When α-caesium chloride in Pm-3m is calculated with DFT-r2SCAN, the low-frequency dielectric constant is 7.4. When it is measured, the static permittivity is 7.2. When HfTi2SnO8 in Imm2 is calculated with MACE-MPA-0+D3(BJ) (machine-learned potential), the Voigt–Reuss–Hill shear modulus is 93.50 GPa, the Hill-averaged Young's modulus is 243.7 GPa, the frequency of the highest optical mode at Γ in the computed cell is 778.2 1/cm, the mixing enthalpy with respect to Immm HfTi3O8 and Immm HfSn3O8 is 15.24 meV per atom, the Poisson's ratio νH in the Hill approximation is 0.303 and the polycrystalline longitudinal sound velocity is 7.263 km/s. When lead on the gallium site (site 1 of 3) in Ga3Al2As4Sb in Cm (1/9 substitution) is calculated with DFT-HSE06 (remark: doubtful: the step to a band edge, which was taken from another method's bands, may not hold here), the calculated electronic gap between occupied and empty levels is 0.000 eV. We ran DFT (LDA) on the rock-salt lithium iodide(001) surface (11.8-Å-thick slab) and found that its electron affinity χ is 2.08 eV. When LiI (Fm-3m) is measured, the electron affinity is 1.4 eV. When TiCoNiAl in P4mm is calculated with MACE-MPA-0 (machine-learned potential), the Voigt–Reuss–Hill shear modulus is 63.82 GPa, the Hill-averaged Young's modulus is 169.7 GPa, the elastic stiffness c11 is 204.6 GPa, the elastic stiffness c12 is 156.5 GPa, the elastic stiffness c13 is 130.3 GPa and the elastic stiffness c33 is 253.5 GPa. We ran DFT-PBE on Rb substituting for Cs in hexagonal CsMgCl3 in P63/mmc (1 in 6) and found that its lattice parameter a is 7.409 Å, its unit cell dimension c is 6.254 Å, its mean dopant–neighbour distance over the 12 closest atoms is 3.775 Å and its change in average atomic volume is -1.091 %. We ran DFT (LDA) on an isolated sheet of ordered MoS1.5Se0.5 in C2/m (thickness of 2 layers) and found that its E_vac − E_VBM is 5.69 eV. When the (11-20) surface of Si2CGe in P3m1 (8.5 Å film) is calculated with DFT-PBEsol (remark: doubtful: the gap is so narrow that the bands may be crossed or inverted), the calculated min. direct gap is 0.091 eV. When ordered Cd0.375Zn0.625S in Pm is calculated with DFT (LDA), the ρ_calc is 4.648 g/cm3, the average nearest-neighbour interatomic distance is 2.331 Å, the lattice parameter a is 6.750 Å, the lattice constant b is 3.848 Å, the unit cell dimension c is 12.66 Å and the conventional unit-cell parameter β is 90.12 deg. When the Y2CdZrO6(001) surface in P21/c (5.8-Å-thick slab) is calculated with DFT-PBE, the calculated Eg is 2.23 eV. When selenium on the tellurium site in indium(II) telluride (InTe) in I4/mcm (1/16 substitution) is calculated with optB88-vdW, the calculated electronic gap between occupied and empty levels is 0.000 eV. When an isolated sheet of W2MoS3Se3 in Cm (1 monolayer) is calculated with DFT-HSE06, the calculated Eg is 2.30 eV. When KH2OBr2Cl in Pc is calculated with MACE-MPA-0 (machine-learned potential), the bulk elastic modulus is 6 GPa. When ZrPtS2Se2 in P-3m1 is calculated with DFT-r2SCAN, the D(E) averaged from about 0.4 eV below to about 0.4 eV above EF is 0.104 states/eV per atom. When Cd2Bi2O4BrCl in Pm is calculated with MACE-MPA-0+D3(BJ) (machine-learned potential), the Voigt–Reuss–Hill shear modulus is 19.72 GPa, the Hill-averaged Young's modulus is 52.32 GPa, the frequency of the highest optical mode at Γ in the computed cell is 542.8 1/cm, the mixing enthalpy with respect to P21/m CdBiO2Cl and P21/m CdBiO2Br is 1.017 meV per atom, the Poisson's ratio νH in the Hill approximation is 0.327 and the polycrystalline longitudinal sound velocity is 3.318 km/s. We ran DFT (LDA) on the neutral indium self-interstitial in InAl2AsSb2 in I-4m2 (vs. pure elements, 30 atoms/cell) and found that its E_form is 2.06 eV. We ran DFT-PBEsol on a neutral cesium-site vacancy (site 1 of 3) in Cs5RbCl6 in P-3m1 (36-site supercell) and found that its average displacement of first-nearest-neighbor atoms away from the defect site is 0.196 Å and its largest host-atom relaxation distance is 0.196 Å. We ran DFT-PBE on a (10-10)-oriented surface of rubidium manganese tribromide (RbMnBr3) in P63/mmc (19.8-Å-thick slab) and found that its surface energy per unit area is 0.07 J/m². When the CdHgSeTe(11-20) surface in P3m1 (6.8-Å-thick slab) is calculated with DFT-r2SCAN, the surface energy per unit area is 0.19 J/m². We ran DFT-r2SCAN on selenium on the arsenic site (8-fold site) in RbCd4As3 in R-3m (1/12 substitution) (remark: doubtful: it includes the strain energy of another functional's geometry) and found that its substitutional energy is -0.30 eV. We ran HSEsol on the (001) surface of TiGe2O6 in C2 (5.8 Å film) and found that its electron affinity χ is 4.21 eV. When NbVO5 in Cm is calculated with DFT-PBEsol, the lattice parameter a is 12.25 Å, the lattice constant b is 3.699 Å, the unit cell dimension c is 4.009 Å, the ρ_calc is 4.093 g/cm3, the average nearest-neighbour interatomic distance is 1.758 Å and the conventional unit-cell parameter β is 90.82 deg. When TiTa2W3 in P2/m is calculated with DFT-PBE, the volume per atom is 16.7 Å³ per atom. When a neutral tantalum-site vacancy in TaMoSSe3 in P3m1 (vs. pure elements, 24 atoms/cell) is calculated with PET-MAD-S 1.6 (machine-learned potential) (remark: doubtful: it includes the strain energy of another functional's geometry), the E_form is 4.10 eV. When a neutral scandium-site vacancy in Sc2InN3 in I4/mmm (30-site supercell) is calculated with DFT (LDA) (remark: doubtful: the moment doesn't fit the electron count, so bands are partly filled on this k-mesh), the net magnetic moment of the simulation cell (spin only) is 1.938 Bohr magnetons and the maximum local spin moment is 0.222 Bohr magnetons. We ran DFT-PBEsol on the B11 TiAg(110) surface (4.1-Å-thick slab) and found that its average nearest-neighbour interatomic distance is 2.724 Å, its film thickness (nucleus to nucleus) is 1.989 Å and its minimum nearest-neighbour distance is 2.664 Å. When an isolated sheet of SnPtSSe3 in Pm (thickness of 2 layers) is calculated with HSE06@PBE (remark: doubtful: the k-points may have missed a band edge, or a crossing of bands), the electron affinity χ is 4.50 eV. When a (0001)-oriented surface of geikielite (magnesium titanium trioxide) in R-3 (13.9-Å-thick slab) is calculated with DFT-r2SCAN, the surface energy per unit area is 1.21 J/m². When ordered Mg0.25Zn0.75O in Pm-3m is calculated with DFT (LDA), the mixing enthalpy with respect to Fm-3m MgO and Fm-3m ZnO is -10.46 meV per atom. We ran PET-OMat-S (machine-learned potential) on the (110) surface of FePt2Ni in Pmmm (4.3 Å film) and found that its surface energy per unit area is 1.66 J/m². When bismuth on the selenium site (next to 3 Mo) in ordered Mo0.5W0.5Se2 in P-6m2 (1/16 substitution) is calculated with DFT (LDA), the calculated largest gap near EF is 0.658 eV and the calculated electronic gap between occupied and empty levels is 0.000 eV. As measured, Mo0.5W0.5Se2 (monolayer, P63/mmc) has an optical gap of 1.65 eV (monolayer, 12 K, photoluminescence). When SnGeSiN4 in P21/m is calculated with DFT (LDA), the calculated Eg is 1.88 eV.